DFT results

When rock-salt AgCl (on the r2SCAN structure) is calculated with DD-r2SCANH with spin-orbit coupling, the calculated direct band gap is 5.37 eV. In experiments on it, the smallest direct gap is 5.15 eV (single crystal, direct transition at zone centre). When Ti₂SrBaO₆ (Fm3̄m, No. 225) is calculated with LDA, the a-axis length is 7.793 Å. When Ni₂SiO₄ spinel is calculated with rVV10 (remark: in its own antiferromagnetic order), the net spin moment is 0.00 μB/atom. We ran vdW-DF2 on reedmergnerite (NaSi₃BO₈) and found that its B0 is 77 GPa. In the lab, NaSi3BO8 (P-1) shows a bulk modulus of 68.7 GPa (triclinic feldspar, B ordered in T1o, high-pressure powder X-ray diffraction).